Computed values

Formula; Symmetry; Theory; Remark; Enthalpy of formation [eV atom⁻¹]; lab value
BiTeCl; P63mc; r²SCAN; doubtful: it includes the strain energy of another functional's geometry; -0.68; formation enthalpy -165.2 kJ/mol (298 K, from decomposition vapour pressure data)
ZnSiPBi; R3m; PBE; -; 0.23; -
ZrSi4C3Ge2; R3m; PET-OMat-S (machine-learned potential); doubtful: it includes the strain energy of another functional's geometry; 0.04; -
In2Al2Sb3As; R3m; TPSS; doubtful: it includes the strain energy of another functional's geometry; -0.13; -